Compound, Symmetry, Case, Method, Result, measured
Mn2TiCrTe6, R3, "Sn substituting for Mn (next to 6 Te and 1 Ti), 1 in 8", PBEsol, unit cell dimension a 6.865 Å; c 17.66 Å; average distance from the impurity site to the 7 nearest atoms 2.962 Å; ΔV_atom/V_atom 3.493 %, -
delafossite ScCuO2, R-3m, -, PBEsol, unit cell dimension a 3.207 Å; c 16.98 Å, "a = 3.22, c = 17.099 Å (delafossite)"
Al2 Ca1 Cu2, "I4/mmm, tetragonal", "substitutional Ga on the Al site, 1 in 10", r2SCAN, unit cell dimension a 4.075 Å; c 10.63 Å; average distance from the impurity site to the 4 nearest atoms 2.486 Å; ΔV_atom/V_atom -0.180 %, -
beta-Li3PO4, Pmn21, "Br substituting for O (site 3 of 3), 1 in 16", HSE06, unit cell dimension a 6.245 Å; lattice constant b 5.205 Å; c 5.132 Å; mean shortest interatomic distance from the doping site 2.260 Å; ΔV_atom/V_atom 8.353 %, -
Al6 Co1 Si2, "P31m, trigonal", -, r2SCAN, unit cell dimension a 6.545 Å; c 3.668 Å, -
Sn1 Ti3, "Pm3̄n, cubic", "substitutional Sb on the Sn site, 1 in 8", r2SCAN, unit cell dimension a 5.224 Å; average distance from the impurity site to the 12 nearest atoms 2.896 Å; ΔV_atom/V_atom -0.181 %, -
Pt2 Sn3, "P6₃/mmc, hexagonal", "substitutional Fe on the Pt site, 25% Fe", PBEsol, unit cell dimension a 4.287 Å; c 12.96 Å; average distance from the impurity site to the 8 nearest atoms 2.666 Å; ΔV_atom/V_atom -3.440 %, -
Ba1 Bi2 In4, "P4₂/mnm, tetragonal", -, r2SCAN, unit cell dimension a 9.328 Å; c 5.261 Å; ρ_calc 7.362 g cm⁻³; average nearest-neighbor distance ⟨d_NN⟩ 3.235 Å; minimum interatomic distance 3.137 Å, -
K2PtBr4, P4/mmm, -, HSE06, unit cell dimension a 7.475 Å; c 4.424 Å, "a = 7.35, c = 4.326 Å (cell quoted from ICSD 6063)"
Ni2 Pt1 Si3, "R3m, rhombohedral", -, r2SCAN, unit cell dimension a 3.704 Å; c 20.56 Å, -
HfTaS2Te2, P3m1, -, r2SCAN+D3(BJ), unit cell dimension a 3.654 Å; c 12.79 Å, -
Ba1 P3 Pt2, "P2₁/c, monoclinic", -, PBEsol, unit cell dimension a 8.303 Å; lattice constant b 5.771 Å; c 11.58 Å; ρ_calc 7.746 g cm⁻³; average nearest-neighbor distance ⟨d_NN⟩ 2.393 Å; β angle of the conventional unit cell 106.5 deg, "a = 8.352 Å (X-ray diffraction, on the paper's own axes)"
AlB2-type MgB₂, "P6/mmm, hexagonal", "substitutional Bi on the Mg site, 1 in 8", r2SCAN, unit cell dimension a 3.101 Å; c 3.618 Å; average distance from the impurity site to the 12 nearest atoms 2.630 Å; ΔV_atom/V_atom 5.290 %, -
Nb5 P1 Si2, "Fmmm, orthorhombic", "substitutional Zn on the Si site, 1 in 8", r2SCAN, unit cell dimension a 9.249 Å; lattice constant b 9.251 Å; c 11.86 Å; average distance from the impurity site to the 9 nearest atoms 2.608 Å; ΔV_atom/V_atom 0.255 %, -
Hf2 Rh1 V3, "R3̄m, rhombohedral", -, r2SCAN, unit cell dimension a 5.134 Å; c 12.71 Å, -
Ti6Ru5Ir, Immm, "Hf substituting for Ti (next to 2 Ir and 6 Ru), 1 in 12", r2SCAN, unit cell dimension a 4.363 Å; lattice constant b 6.172 Å; c 13.08 Å; average distance from the impurity site to the 8 nearest atoms 2.706 Å; ΔV_atom/V_atom 1.515 %, -
hexagonal LiO, "P6₃/mmc, hexagonal", "substitutional Cu on the Li site (site 2 of 2), 1 in 16", PBEsol, unit cell dimension a 3.177 Å; c 8.303 Å; average distance from the impurity site to the 6 nearest atoms 2.018 Å; ΔV_atom/V_atom 7.587 %, -
Co4 Pd1 Sc5, "P4/mmm, tetragonal", -, r2SCAN, unit cell dimension a 3.101 Å; c 16.08 Å; ρ_calc 6.089 g cm⁻³; average nearest-neighbor distance ⟨d_NN⟩ 2.700 Å; minimum interatomic distance 2.679 Å, -
Hg3SSe2, Cc, "Zn substituting for Hg (site 3 of 3), 1 in 18", r2SCAN, unit cell dimension a 7.425 Å; lattice constant b 12.87 Å; c 7.432 Å; average distance from the impurity site to the 4 nearest atoms 2.448 Å; ΔV_atom/V_atom -1.486 %, -
antiperovskite Sm₃InN, -, -, PBEsol, unit cell dimension a 4.912 Å, a = 4.908 Å (cubic)
Au6 Ca1 Zn6, "C2/m, monoclinic", "substitutional Ag on the Zn site (site 2 of 2), 1 in 12", r2SCAN, unit cell dimension a 10.39 Å; lattice constant b 9.322 Å; c 5.217 Å; average distance from the impurity site to the 10 nearest atoms 2.759 Å; ΔV_atom/V_atom 1.293 %, -
Al1 W3, "Pm3̄n, cubic", "substitutional Zn on the Al site, 1 in 8", r2SCAN, unit cell dimension a 4.975 Å; average distance from the impurity site to the 12 nearest atoms 2.777 Å; ΔV_atom/V_atom -0.154 %, -
Pt2 Sb1 Se3, "P3̄, trigonal", "substitutional As on the Sb site, 1 in 6", r2SCAN, unit cell dimension a 7.664 Å; c 5.029 Å; average distance from the impurity site to the 6 nearest atoms 2.905 Å; ΔV_atom/V_atom -0.850 %, -
As1 La6 S5, "C2/m, monoclinic", -, r2SCAN, unit cell dimension a 7.273 Å; lattice constant b 12.60 Å; c 7.270 Å; ρ_calc 5.651 g cm⁻³; average nearest-neighbor distance ⟨d_NN⟩ 2.960 Å; average bond length from As to its 6 closest atoms 2.991 Å, -